* Hg3Cd8ZrSe12 [P1, No. 1]: r2SCAN+rVV10 (remark: the magnetic order is undecided) net magnetic moment 0.1 μB per atom
* Re2N [P63/mmc], (0001) surface: DFT (PBEsol) surface energy 1.4 J/m²
* SrRh3P2 [C2/m, No. 12]: r2SCAN meta-GGA net magnetic moment 0.0 μB per atom
* BiOI [P4/nmm, No. 129]: HSE06 hybrid DFT volume 27 Å³ per atom [measured: volume = 24.34 Å³/atom (295 K, diffraction)]
* (100) Cu3AsSe4 surface [P-43m, No. 215], slab: large: RPBE adsorption energy of Cl by RPBE 0.18 eV
* Rb2CuF5 [P4/mmm]: r2SCAN meta-GGA largest atomic moment 1.14 μB, magnetisation 0.00 T, lead of parallel spins over the best other order -172 meV per magnetic atom
* olivine-type LiScGeO4: HSE06 hybrid DFT theoretical least direct gap 5.93 eV
* Sr3CuZn3 [C2/m, No. 12]: r2SCAN meta-GGA shear modulus 10 GPa, Young's modulus 28 GPa
* ordered Ga0.25Al0.75N [Pm, No. 6], nickel incorporated on the gallium sublattice: the study of a defect (r2SCAN, along one configuration coordinate) width of the defect's emission band at half its height, at 300 K 0.49 eV, defect's Huang-Rhys factor 6.4
* Lu17Al6ZrO36 [P1]: r2SCAN meta-GGA density 8.54 g/cm³, energy above competing phases 56 meV/atom, cohesive energy 7.05 eV/atom
* La3Ir2O10 [C2/m, No. 12]: r2SCAN meta-GGA density 8.08 g/cm³, cohesive energy 5.95 eV/atom
* (010) CsBiSiS4 surface [P21/c, No. 14]: r2SCAN+rVV10 (remark: perhaps lowered by a distortion) surface energy 0.3 J/m²
* SrZrN2 [R-3m, No. 166]: HSE06 hybrid DFT theoretical least direct gap 1.73 eV, theoretical band gap with spin-orbit coupling 1.15 eV
* (100) ScHf3N4 surface [Pm-3m, No. 221]: DFT (PBEsol) surface energy 1.6 J/m²
* RhSi31B16P16 [C2, No. 5]: r2SCAN meta-GGA density 2.80 g/cm³, energy above competing phases 83 meV/atom, cohesive energy 4.93 eV/atom
* Sr3SbBO3 [P63/mmc]: an estimate of Ce³⁺'s light (r2SCAN+U ΔSCF and a learned potential's force constants, scaled to measurement) estimated energy of Ce³⁺'s 5d-4f emission 2.55 eV
* Ca2FeRuB2 [P-4m2, No. 115]: r2SCAN+rVV10 largest atomic moment 1.98 μB, magnetisation 0.21 T, size of the spin polarisation at Fermi level 51 %, lead of parallel spins over the best other order 10 meV per magnetic atom
* (011) orthorhombic Ca2Ge surface: r2SCAN+rVV10 surface energy 0.9 J/m²
* Sr6CaZr(BO3)6 [R-3, No. 148]: derived from HSE06, and from the study of self-trapping (r2SCAN, with the carrier's self-interaction removed), with any spin-orbit correction theoretical band gap, with any spin-orbit shift, less the depth of the self-trapped hole's level 3.55 eV
* Cs2NaGdI6 [Fm-3m, No. 225]: HSE06 hybrid DFT theoretical band gap 4.0 eV
* CsHgBrCl2 [P4/mmm, No. 123]: r2SCAN+rVV10 volume 31 Å³ per atom
* ZnAl2S4 [I-4]: HSE06 hybrid DFT theoretical least direct gap 4.29 eV
* (10-10) ordered Hf0.75Zr0.125Ti0.125 surface [P-6m2, No. 187]: r2SCAN meta-GGA surface energy 2.0 J/m²
* orthorhombic PdSe2 [Pbca]: r2SCAN meta-GGA bulk modulus 34 GPa